Computed values

NbBe2 (space group Fd-3m) was studied in r2SCAN+rVV10, where its magnetic moment equals 0.00 μ_B/atom.
Within DFT (r2SCAN), Nd₂MgGe₂ (space group P4/mbm, No. 127) is found to have a formation energy per atom of -0.87 eV/atom.
Ti3GaC2 (space group P63/mmc) was studied in DFT (r2SCAN), where its lowest principal resistivity ρ_min at room temperature (phonon scattering only) equals 13.96 μΩ·cm.
Within DFT (r2SCAN), Sc4TiN5 (space group I4/mmm) is found to have a r2SCAN pairing gap variation over the Fermi surface, with spin-orbit correction if any of 352 %, a defect-free London length λ_L calculated with r2SCAN, including the spin-orbit correction if any of 65 nm, a ξ_clean (r²SCAN, incl. spin-orbit coupling correction, if any) of 1002 nm, a λ × mean-squared phonon energy from r2SCAN (SOC correction included, if any) of 732 meV² and an α²F-weighted log-average phonon energy from r2SCAN, including any correction for SOC of 34.4 meV.
Within r2SCAN+rVV10, Sr₂SnSe₂S₂ (space group Ama2, No. 40) is found to have a calculated bandgap of 2.71 eV.
defect chalcopyrite HgIn₂Te₄ (space group I4̄, No. 82) was studied in hybrid DFT (HSE06), where its calculated bandgap equals 1.30 eV. In the lab, it shows a band gap of 0.86 eV.
Within r2SCAN+U, Y₃VO₆ (space group Ia3̄, No. 206) is found to have a calculated bandgap of 1.57 eV.
Within AMSET without the carriers' screening of phonons (r2SCAN's bands fitted to HSE06's, with spin-orbit coupling), TlLaTe4 (space group P4/nbm) is found to have a μ_p at 600 K from AMSET of 23 cm²/(V s), a peak thermoelectric power factor (PF) for holes calculated with AMSET at 600 K of 8.7 μW/(cm K²), a S (AMSET, p = 10¹⁹ cm⁻³, T = 600 K) of 349 μV/K, a ZT_max (p-type, T = 600 K, κ_ph assumed) of 0.40, a hole mobility μ_h at 600 K along the second-highest-mobility axis (AMSET) of 34 cm²/(V s) and an inverse hole lifetime due to polar phonons in the impurity-free crystal at 600 K of 161.3 per ps.
Within r2SCAN+rVV10, BaIn₂O₄ (space group Pnma, No. 62) is found to have a magnetic moment of 0.00 μ_B/atom.
Within an optimally tuned hybrid with spin-orbit coupling, monoclinic double perovskite strontium yttrium niobate is found to have a calculated bandgap of 5.57 eV. As measured, Sr2YNbO6 (P21/c) has a band gap of 3.9 eV (powder, diffuse reflectance).
barium tetragermanate (space group P321, No. 150) (wavelength: 193, thickness: 2000, diameter: 50, bias: 3, gap: HSE06, bands: semilocal, electron mobility: 66) was studied in AMSET (on r2SCAN's bands) (remark: with an input set by hand), where its photodiode hole mobility μ_h equals 1.0 cm²/(V s).
K₄MgI₆ (space group Im3̄m, No. 229) was studied in r2SCAN+rVV10, where its density equals 3.23 g/cm^3, its signed distance to the hull of all other phases (positive above) equals 58 meV/atom and its energy of cohesion equals 2.80 eV/atom.
LaNi2Al5 (space group Immm) was studied in DFT (r2SCAN), where its magnetic moment equals 0.00 μ_B/atom.
Within r2SCAN, from the optical spectrum, TiTa₂C₃ (space group Immm, No. 71) is found to have a plasma frequency of the conduction electrons of 6.77 eV.
Within Meep, on r2SCAN+rVV10, CaPdIn₂ (space group Cmcm, No. 63) is found to have an image contrast of the mask's dense lines of 94.0 % and a reticle-induced offset in best focus between two pitches of 11.5 nm.
Sr3MgTa2O9 (space group P-3m1) was studied in MPB, on r2SCAN with the gap of HSE06, where its minimum pitch between two waveguides at 450 nm equals 808 nm.
Y₃ZrN₄ (space group Cmmm, No. 65) was studied in DFT (r2SCAN), where its charge-current spin polarization P_j (majority spin positive) equals 0.00 %, its ω_p,min over all directions equals 4.67 eV, its free-carrier plasma frequency along the direction where it is highest equals 5.02 eV, its ρλ figure of merit equals 19.2 10⁻¹⁶ Ω m², its minimum ρλ over the transport axes equals 18.3 10⁻¹⁶ Ω m² and its ρλ along the worst axis equals 20.6 10⁻¹⁶ Ω m².
Within r2SCAN+U, CaCu2Sc2O6 (space group C2/m) is found to have a volume per atom of 11.5 A^3/atom.
Within r2SCAN+U, CsMgVF₆ (space group Imma, No. 74) is found to have a MFP above which phonons contribute half of κ_L at room temperature from the Boltzmann transport equation with r²SCAN+U of 1.8 nm and a 4-phonon to total scattering rate ratio τ_4ph⁻¹/τ_tot⁻¹ for heat-carrying modes (phonon BTE, r2SCAN+U, 300 K) of 20.4 %.
Cu2InGaTe4 (space group I-4) was studied in AMSET without the carriers' screening of phonons (r2SCAN's bands fitted to HSE06's, with spin-orbit coupling), where its μ_p at 600 K from AMSET equals 103 cm²/(V s), its peak thermoelectric power factor (PF) for holes calculated with AMSET at 600 K equals 27.0 μW/(cm K²), its S (AMSET, p = 10¹⁹ cm⁻³, T = 600 K) equals 346 μV/K, its ZT_max (p-type, T = 600 K, κ_ph assumed) equals 0.94, its hole mobility μ_h at 600 K along the second-highest-mobility axis (AMSET) equals 96 cm²/(V s) and its inverse hole lifetime due to polar phonons in the impurity-free crystal at 600 K equals 34.8 per ps.
A (131) slab of BaIn₂Te₄ (space group Cccm, No. 66) was studied in DFT (r2SCAN), where its surface formation energy equals 0.30 J/m^2.
Within r2SCAN+U, sillenite Bi₂₅FeO₄₀ (space group P23, No. 195) (remark: the magnetic order is undecided) is found to have a highest magnetic moment on any atom of 3.77 μ_B, a μ_0M of 0.05 T and an energy advantage of parallel spin alignment over the best alternative arrangement of 0.0 meV per magnetic atom.
Within Boltzmann equation in the hybrid HSE06, VO2(M1) (space group P21/c) (temperature: 300) (remark: without scattering by spins) is found to have a directionally averaged HSE06 κ_L at room temperature of 6.23 W/m·K, a lowest directional lattice thermal conductivity at room temperature from the Boltzmann transport equation with HSE06 of 5.78 W/m·K and a HSE06 Boltzmann-transport lattice thermal conductivity anisotropy (highest/lowest direction) at room temperature of 1.22. Measurements on it find a thermal conductivity of 3.5 W/(m K) (polycrystal, 99% dense, 295 K, laser flash).
Within hybrid DFT (HSE06), PbGa₂O₄ (space group Ama2, No. 40) is found to have a smallest HSE06 direct gap between the first and second conduction bands near the band edge (up to 5 eV) of 0.58 eV.